{"formula": "cubic Rb2MnI6", "sg": "Fm-3m", "case": "neutral I-on-Mn antisite, 36-atom simulation cell, with respect to the elemental phases", "xc": "r²SCAN", "energy of formation [eV]": 3.1}
{"formula": "tetragonal Mg2Pt4Pd2B(101)", "sg": "I4/mmm", "case": "4.6 Å thick film", "xc": "PET-OMAD-S (machine-learned potential)", "specific surface energy [J/m^2]": 1.6}
{"formula": "cubic Hf6Zr2N(111)", "sg": "Fm-3m", "case": "20.6 Å thick film", "xc": "r²SCAN", "WF [eV]": 4.5}
{"formula": "tetragonal Ti2Ni2Sn(100)", "sg": "P4_2/mnm", "case": "6.7 Å thick film", "xc": "HSE06", "remark": "doubtful: it includes the strain energy of another functional's geometry", "specific surface energy [J/m^2]": 2.0}
{"formula": "Sn2S3", "case": "neutral Sn-on-S antisite (3-fold site) in a sheet, calculated in a cell of 30 atoms", "xc": "r²SCAN", "remark": "doubtful", "VBM depth below vacuum [eV]": 5.4}
{"formula": "NbSnS3Se", "sg": "Pm", "xc": "HSE06", "theoretical VBM–CBM gap [eV]": 0.0}
{"formula": "monoclinic La2Ag2O5", "sg": "C2/m", "xc": "PBEsol", "cell parameter a [Å]": 13.07, "unit-cell edge length b [Å]": 4.218, "lattice constant c [Å]": 5.165, "density [g/cm³]": 7.142, "mean nearest-neighbour distance [Å]": 2.140, "β (conventional cell) [degrees]": 110.5}
{"formula": "tetragonal KBH4(100)", "case": "4.6 Å thick film", "xc": "r²SCAN", "CBM depth below vacuum [eV]": 0.7}
{"formula": "rhombohedral AuCrTe2", "sg": "R-3m", "xc": "PET-OMat-S (machine-learned potential)", "wavenumber of the lowest-lying optical phonon at the Brillouin zone centre (negative if imaginary) [cm-1]": 53.57}
{"formula": "monoclinic Pd2Au2Ag3(110)", "sg": "C2/m", "case": "7.3 Å thick film", "xc": "LDA", "density of electronic states g(E) within roughly 0.2 eV on either side of the Fermi level [states/eV per atom]": 0.377}
{"formula": "orthorhombic Pt4Zn3Au", "sg": "Fmm2", "xc": "r²SCAN+SOC", "E_form [eV atom⁻¹]": -0.3}
{"formula": "VRh", "case": "slab cut parallel to the (001) plane, thickness ≈ 13 Å, indices referred to the ordered cell, Ir substituted for the outermost Rh", "xc": "v2-sregTM", "density of electronic states g(E) within roughly 0.2 eV on either side of the Fermi level [states/eV per atom]": 0.988}
{"formula": "orthorhombic Ta3Mo", "sg": "Pmma", "xc": "r²SCAN+SOC", "remark": "doubtful: it includes the strain energy of another functional's geometry", "E_form [eV atom⁻¹]": -0.1}
{"formula": "monoclinic Rh2Pt5(001)", "sg": "C2/m", "case": "6.1 Å thick film", "xc": "PET-OMat-S (machine-learned potential)", "specific surface energy [J/m^2]": 2.1}
{"formula": "tetragonal CoPtNi3", "sg": "I4mm", "xc": "PBEsol", "wavenumber of the lowest-lying optical phonon at the Brillouin zone centre (negative if imaginary) [cm-1]": 100.0}
{"formula": "hexagonal Cu5Si(10-10)", "sg": "P-62m", "case": "15.2 Å thick film", "xc": "PBEsol", "theoretical VBM–CBM gap [eV]": 0.0}
{"formula": "orthorhombic TaW4Al6", "sg": "Amm2", "xc": "PBEsol", "density of electronic states g(E) within roughly 0.4 eV on either side of the Fermi level [states/eV per atom]": 0.511}
{"formula": "orthorhombic SrCO3", "sg": "Imm2", "case": "Si atom occupying a C lattice site, site fraction 1/8", "xc": "PBEsol", "substitution energy E_sub [eV]": -1.3}
{"formula": "Ga7Al3", "sg": "P-1", "case": "Ge substituting for Ga (site 4 of 4), 1 in 28", "xc": "HSE06", "remark": "doubtful: the cells may differ in a second way, such as a distortion that only some of them made, so their differences needn't come from the stated change", "density of electronic states g(E) within roughly 0.4 eV on either side of the Fermi level [states/eV per atom]": 0.323}
{"formula": "tetragonal PdZrSb2", "sg": "P4/nmm", "xc": "r²SCAN", "cell parameter a [Å]": 4.247, "lattice constant c [Å]": 9.428, "density [g/cm³]": 8.615, "mean nearest-neighbour distance [Å]": 2.871, "smallest interatomic separation [Å]": 2.691}
{"formula": "PtSiS", "sg": "Pca21", "case": "(100) surface, 5.8 Å film", "xc": "PBEsol", "CBM depth below vacuum [eV]": 4.4}
{"formula": "monoclinic Hf2Ti3C4", "sg": "C2/m", "case": "Si atom occupying a C lattice site (next to 1 Hf and 5 Ti), site fraction 1/12", "xc": "PBEsol", "substitution energy E_sub [eV]": 2.7}
{"formula": "RuCo5Al6", "sg": "Cmmm", "xc": "PBEsol", "compression modulus [GPa]": 198}
{"formula": "trirutile-type MgBi2O6(001)", "case": "9.8 Å thick film", "experimental value": "MgBi2O6 (P42/mnm): optical gap 1.8 eV (at an unstated temperature, on a degenerate n-type polycrystal)", "xc": "r²SCAN", "theoretical lowest direct band-gap energy E_dir [eV]": 0.673}
{"formula": "monoclinic Pd3Ag8(100)", "sg": "C2/m", "case": "8.6 Å thick film", "xc": "PBEsol", "density of electronic states g(E) within roughly 0.2 eV on either side of the Fermi level [states/eV per atom]": 0.262}
{"formula": "Sc3PdO", "case": "(100) film, about 9 Å thick (on the ordered crystal's own axes), with Bi for the outermost Sc", "xc": "PBEsol", "mean nearest-neighbour distance [Å]": 2.301, "thickness t measured between outermost atomic centres [Å]": 8.765, "nearest-neighbour separation between a substitutional atom and the host film [Å]": 2.758}
{"formula": "MgZn3Si2O8", "sg": "Imm2", "case": "neutral O vacancy (next to 1 Mg, 1 Si and 2 Zn), 28-atom cell, from the pure elements", "xc": "PBEsol", "energy of formation [eV]": 5.2}
{"formula": "triclinic TlC4O2F2", "sg": "P-1", "experimental value": "a = 3.718, b = 6.76, c = 10.202 Å (293 K, X-ray diffraction, on the paper's own axes)", "xc": "PBEsol", "cell parameter a [Å]": 3.782, "unit-cell edge length b [Å]": 6.872, "lattice constant c [Å]": 10.10}
{"formula": "Ba2V2O7", "sg": "C2/m", "experimental value": "Ba2V2O7 (P-1): band gap 3.09 eV (powder, UV-visible absorption edge)", "xc": "LDA", "theoretical lowest direct band-gap energy E_dir [eV]": 3.486}
{"formula": "rhombohedral Pd5Sn", "sg": "R32", "case": "neutral Sn-on-Pd antisite (next to 10 Pd and 2 Sn), calculated in a cell of 24 atoms", "xc": "r²SCAN+rVV10", "density of electronic states g(E) within roughly 0.4 eV on either side of the Fermi level [states/eV per atom]": 0.529}
{"formula": "Sn4TeS7", "case": "neutral S vacancy (site 3 of 3) in a sheet, calculated in a cell of 36 atoms", "xc": "PBEsol", "remark": "doubtful", "WF [eV]": 5.0}
{"formula": "monoclinic LaYTa2O8", "sg": "C2", "xc": "vdW-DF-cx", "remark": "doubtful", "electron band mass [m_0]": 1.34}